First-principles data

formula	symmetry	case	method	cell volume per atom [A^3/atom]	experiment
rhombohedral PbHgTe2	R3m, no. 160	biaxially strained by +3.6% in the (0001) plane	PBE+D3(BJ)	39	-
wurtzite-stannite MgCu2SiSe4	-	-	DFT (r2SCAN)	22	volume 21.98 Å³/atom (293 K, diffraction)
rhombohedral Sc3In3GaN7	R3m, no. 160	biaxially strained by +0.75% in the (0001) plane	DFT-PBEsol	12	-
orthorhombic Cr3MoN2	Imm2, no. 44	-	MACE-MPA-0 (machine-learned potential)	10	-